First-principles data

## tetragonal CaSnTi2O6 (#99)
r2SCAN+rVV10 results
remark: doubtful
hole effective mass (harmonic mean over directions): 0.669 m0

## monoclinic C5FeSe5 (#15)
r2SCAN+rVV10 results
CBM effective mass: 3.15 m0

## monoclinic Ta2Pd4Cu3 (#12)
PET-OMat-S (machine-learned potential) results
bulk modulus B: 184 GPa

## cubic CoFe7 (#225)
r2SCAN+rVV10 results
mean atomic volume: 12 Å³ per atom

## tetragonal FeCoGa (#107)
AM05 results
net magnetization: 1.1 μB per atom

## monoclinic Ca2UAs2O10 (#12)
r2SCAN+D3(BJ) results
formation enthalpy: -2.5 eV/atom

## monoclinic Pb3Ge5Se2Te6 (#8), +1% strain along [100], no Poisson relaxation
HSE06 results
theoretical Eg (direct): 0.828 eV

## orthorhombic NaAuO2 (#63), +3% [010] uniaxial strain
PBEsol results
first-shell Au bond distance (max.): 2.010 Å
average transverse strain: -0.993 %

## UPdAs2 (P4/nmm)
optB88-vdW results
electronic density of states near the Fermi level (within about 0.2 eV): 1.259 states/eV per atom
near-EF spin polarization: 74.22 %
highest spin moment of any atom: 1.348 μ_B
experiment: ordered moment = 1.69 μB (for U, 8.7 K, neutron diffraction)

## triclinic CoAuInSb (#2)
PBEsol results
mean atomic volume: 19 Å³ per atom

## Sr6TaO8 (Fm-3m)
SevenNet-l3i5 (machine-learned potential) results
GH: 38.72 GPa
E_VRH: 98.71 GPa
c11: 119.8 GPa
c12: 49.61 GPa
c44: 41.33 GPa
ν_VRH: 0.275

## Al2GeS (I-42d)
mBJ results
CBM effective mass: 0.37 m0